DFT (PBEsol) predicts that Cu2SiSe3 (Imm2) (at 2 GPa) has a cell volume per atom of 20 Å3/atom.
PET-MAD-S 1.6 (machine-learned potential) predicts that MgSc₃Ru₂ (P4/mmm) has a cell volume per atom of 19 Å3/atom.
SG4 predicts that Ag₂ZnSiO₄ (Pc) (-1% strain applied along the [001] axis) has a cell volume per atom of 13 Å3/atom. In experiments on unstrained Ag2ZnSiO4 (Pc), the volume is 12.98 Å³/atom (diffraction).
hybrid DFT (HSE06) predicts that FeCoSi₄ (I422) has a cell volume per atom of 12 Å3/atom.